Calculated properties

We ran r²SCAN+D3(BJ)-ATM on Ba4Zn2SbAsBi2 in Cm and found that its volume is 36 Å³ per atom.

When NiSiV in Imma is calculated with SevenNet-l3i5 (machine-learned potential), the E_form is -0.5 eV/atom.

We ran r²SCAN on BaPt₂Zn₂ in I4/mmm and found that its DOS near EF (about ±0.2 eV) is 0.347 states/eV per atom, its Drude plasma energy ħω_p averaged over directions is 4.322 eV, its ωp (basal plane) is 4.489 eV, its ωp ∥ c is 3.969 eV, its direction-averaged ρλ is 18.68 10⁻¹⁶ Ω m² and its product of resistivity and electron mean free path in the ab plane is 17.64 10⁻¹⁶ Ω m².

When AgAsMgS₄ in I4̄ is calculated with r²SCAN, the lowest zone-center optical phonon frequency (negative if imaginary) is 59.79 cm^-1, the average ε∞ is 5.884, the direction-averaged n(0) is 2.426 and the birefringence n∥ − n⊥ relative to the optic axis is -0.107.

When zinc-blende InP in F-43m is calculated with LDA, the volume is 25 Å³ per atom. Experiment gives InP (F-43m) a volume of 25.41 Å³/atom (diffraction).

When InN₄ScY₂ in I4/mmm is calculated with PBEsol, the elastic tensor component C13 is 103.5 GPa, the elastic tensor component C33 is 314.6 GPa, the elastic tensor component C44 is 125.7 GPa, the Poisson's ratio νH in the Hill approximation is 0.224, the polycrystalline P-wave velocity is 7.340 km s⁻¹ and the speed of sound (shear waves, polycrystal) is 4.378 km s⁻¹.

When BaGeMgSe₄ in P4/nbm is calculated with PBEsol, the lowest zone-center optical phonon frequency (negative if imaginary) is 28.78 cm^-1, the average ε∞ is 5.353, the direction-averaged n(0) is 2.314 and the birefringence n∥ − n⊥ relative to the optic axis is 0.000.

We ran HSE06 on Co₃Ge in I4/mmm (remark: doubtful) and found that its lowest zone-center optical phonon frequency (negative if imaginary) is -193.6 cm^-1.

When CoSi₂ (cobalt disilicide) in I4/mcm is calculated with SCAN+rVV10, the volume is 12 Å³ per atom. Experimentally, CoSi2 (Fm-3m) has a volume of 12.87 Å³/atom (diffraction).

When NbCu2 in P6/mmm (on the lattice of NbAu2) is calculated with PBEsol (remark: doubtful), the phonon-limited in-plane resistivity ρab at 300 K is 78.99 μΩ-cm.

When Cl₄F₂KRbSi in Cm is calculated with r²SCAN, the maximum zone-centre phonon frequency ω_max of the modelled cell is 841.3 cm^-1 and the mixing enthalpy with respect to C2/m Rb₂SiF₂Cl₄ and C2/m K₂SiF₂Cl₄ is 2.996 meV atom⁻¹.

When Rh₂Sc₃Zn in P4/mmm is calculated with r²SCAN, the E_form is -0.9 eV/atom.